Cs2Zn3N2Te (P6/mmm); AM05; hole mass (harmonic mean over directions) 0.590 m_e
lanthanum manganese oxide LaMnO<sub>3</sub> (Pnma), (001) in-plane biaxial strain of +1.6%; r2SCAN; lattice constant a 5.627 Å; lattice constant b 7.965 Å; lattice constant c 5.459 Å; density 6.566 g/cm³; mean distance to the nearest neighbour 2.081 Å; shortest distance from La to its first shell of neighbours 2.420 Å; vs experiment: LaMnO3 (orthorhombic perovskite, Pnma): a = 5.539 Å (powder, a, setting, neutron PDF refinement, on the paper's own axes); unstrained LaMnO3 (Pnma): density = 6600 kg/m³ (298 K, from lattice constants)
Ni-Au-In compound NiAuIn<sub>2</sub> (P2/m); PBE (remark: doubtful: it includes the strain energy of another functional's geometry); formation energy -0.15 eV/atom
SiCO4 (P21), -1.2% biaxial strain in the (001) plane; PBEsol; volume 9.7 Å³/atom
CoAu2Cu (C2/m), -1% biaxial strain in the (100) plane; LDA; density of states within about 0.2 eV of the Fermi level 1.072 states/eV per atom; mean Fermi velocity 2.651 10⁵ m/s; spin polarisation near the Fermi level -70.36 %; largest spin moment on one atom 1.606 μB
Mn3ZnF8 (P-42m); PET-OMat-S (machine-learned potential); volume 12.1 Å³/atom
titanium nitride TiN; RPBE; volume 9.8 Å³/atom; vs experiment: volume = 9.49 Å³/atom (diffraction)
ordered Mg<sub>0.5</sub>Zn<sub>0.5</sub>O (P3m1); PBE+D3; volume 12.1 Å³/atom